Simulation summary

With r2SCAN, we obtain for V_Cs^× in monoclinic CsTaP2O8 (space group C2/m, #12) (48-site supercell) a largest on-site spin moment of 0.074 Bohr magnetons.
Calculations on tetragonal ScZrRuCo(110) (space group P4mm, #99) (4.5 Å slab) with HSE06 (remark: doubtful) yield a largest on-site spin moment of 1.745 Bohr magnetons.
Calculations on triclinic CuTa2O6 (space group P-1, #2) with PBEsol (remark: not the ground state) yield a largest on-site spin moment of 0.620 Bohr magnetons.
Calculations on monoclinic UCrO4(001) (space group P21/c, #14) (10.7 Å slab) with PBEsol+SOC yield a largest on-site spin moment of 2.707 Bohr magnetons and a magnitude of the largest atomic orbital magnetic moment of 0.887 Bohr magnetons.
Calculations on tetragonal Sr2MnTeO6 (space group I4/m, #87) with optPBE-vdW (remark: not the ground state) yield a largest on-site spin moment of 4.369 Bohr magnetons.
Calculations on orthorhombic NaNiO2(100) (space group Pmmn, #59) (4.2 Å slab) with r2SCAN yield a largest on-site spin moment of 1.551 Bohr magnetons.
With PBEsol, we obtain for Sb_Ti in orthorhombic AgCrTiS4 (space group I212121, #24) (1-in-4 replacement) a largest on-site spin moment of 2.583 Bohr magnetons.
With r2SCAN, we obtain for Ge substituting for As in BaTa2As2O11 (space group R-3m) (25% Ge) (remark: doubtful: the cell's symmetry or starting geometry may have kept it from a lower structure) a largest on-site spin moment of 0.376 Bohr magnetons.
When FeAsO4 (P21/c) is measured, the ordered moment is 4.01 μB (for Fe, 4.2 K, time-of-flight neutron powder diffraction). Calculations on monoclinic FeAsO4 (space group C2, #5) with PBEsol yield a largest on-site spin moment of 3.685 Bohr magnetons.
With LDA, we obtain for orthorhombic Ca2VO3 (space group Immm, #71) a largest on-site spin moment of 2.738 Bohr magnetons.
Calculations on cubic Cr4AgZnTe8 (space group F-43m, #216) with HISS yield a largest on-site spin moment of 3.472 Bohr magnetons.
Calculations on a (100) slab of MnGe4Se5 (approx. thickness 9 Å, Pb instead of the outermost Ge) with SOGGA yield a largest on-site spin moment of 4.178 Bohr magnetons.
Calculations on a two-dimensional crystal of monoclinic Mg2VBr6 (space group C2/m, #12) (number of layers: 1) with HSE06+D3(BJ) yield a largest on-site spin moment of 2.680 Bohr magnetons.
Calculations on CoS2O6F2 (space group P-3) with LDA+U yield a largest on-site spin moment of 2.655 Bohr magnetons.
Calculations on a neutral Mg vacancy in MgCd2ZnSe4 (space group P-42m) (32-atom cell) with LDA yield a largest on-site spin moment of 0.000 Bohr magnetons.
Calculations on EuFe4Sb12 (space group Im-3) with HSE06 (remark: not the ground state) yield a largest on-site spin moment of 6.894 Bohr magnetons.
Calculations on tetragonal Li2EuGeS4(100) (space group I-42m, #121) (13.0 Å slab) with HSE06 yield a largest on-site spin moment of 6.938 Bohr magnetons.
With LDA+U, we obtain for VGeO4 (space group I41md) a largest on-site spin moment of 1.021 Bohr magnetons.
With rVV10+SOC, we obtain for a sheet of UNI (space group P4/nmm) (1 layer) a largest on-site spin moment of 1.688 Bohr magnetons and a magnitude of the largest atomic orbital magnetic moment of 1.803 Bohr magnetons.
When Ca2NiWO6 (P21/c) is measured, the ordered moment is 1.94 μB (for Ni, 10 K, neutron powder diffraction). Calculations on double perovskite Ca2NiWO6 with r2SCAN yield a largest on-site spin moment of 1.685 Bohr magnetons.
Calculations on Hf2Zr3CrN6 (space group P-3m1) with HSE06 yield a largest on-site spin moment of 2.193 Bohr magnetons.
With r2SCAN, we obtain for PbFe2P4O14 (space group P-1) (remark: not the ground state) a largest on-site spin moment of 4.129 Bohr magnetons.
Calculations on a two-dimensional crystal of RuI3 with LDA yield a largest on-site spin moment of 0.001 Bohr magnetons.
Calculations on monoclinic RuInO4(001) (space group P2/c, #13) (7.8 Å slab) with HSEsol (remark: not the ground state) yield a largest on-site spin moment of 1.692 Bohr magnetons.
With r2SCAN, we obtain for Zn_Ge^× in monoclinic ZnSnGe2O7 (space group C2, #5) (33-site supercell) (remark: doubtful: the run may have ended in a false, metastable or unconverged electronic or spin state) a largest on-site spin moment of 0.334 Bohr magnetons.
With HSE06, we obtain for Si substituting for Ge in Mn2FeGeN (space group I4/mcm) (1 in 8) a largest on-site spin moment of 2.808 Bohr magnetons.
With HSE06, we obtain for orthorhombic BaSrCu6O8 (space group Immm, #71) (remark: doubtful) a largest on-site spin moment of 0.649 Bohr magnetons.
Calculations on rhombohedral MgV2ZrO6 (space group R3, #146) with r2SCAN yield a largest on-site spin moment of 1.654 Bohr magnetons.
With optPBE-vdW, we obtain for triclinic YScCuS2Te2O14 (space group P1, #1) a largest on-site spin moment of 0.610 Bohr magnetons.
With HSE06+D3(BJ), we obtain for a vanadium dopant on a Ta site (site 2 of 2) in trigonal Ta2WMoSe8 (space group P3m1, #156) (1-in-6 replacement) a largest on-site spin moment of 1.914 Bohr magnetons.
Calculations on trigonal BaTaRhO6(11-20) (space group P312, #149) (7.9 Å slab) with HSE06 yield a largest on-site spin moment of 0.436 Bohr magnetons.
Calculations on rhombohedral NiPtO3 (space group R-3, #148) with r2SCAN (remark: not the ground state) yield a largest on-site spin moment of 1.631 Bohr magnetons.